Computed values

Calculations on Ta6NbC7 (R-3m) (ε_biax = -1% in the (0001) plane) with PET-MAD-S 1.6 (machine-learned potential) yield an average volume per atom of 11.0 Å³ per atom.

Calculations on Y3TaO7 (Cmcm) (under 8 GPa pressure) with PBEsol yield an average volume per atom of 12.4 Å³ per atom. As measured, Y3TaO7 (C2221) at ambient pressure has a volume of 13.17 Å³/atom (diffraction).

With PBE, we obtain for As2SiO5 (Cmc21) (on the lattice of Sb2SiO5) (remark: doubtful) a ⟨d_NN⟩ (As site, 5-fold coordination) of 2.232 Å.

With PBE, we obtain for a sheet of VHfS2Se2 (+1% biaxial strain in its plane) a spin polarisation in the vicinity of the Fermi level of 86.29 %.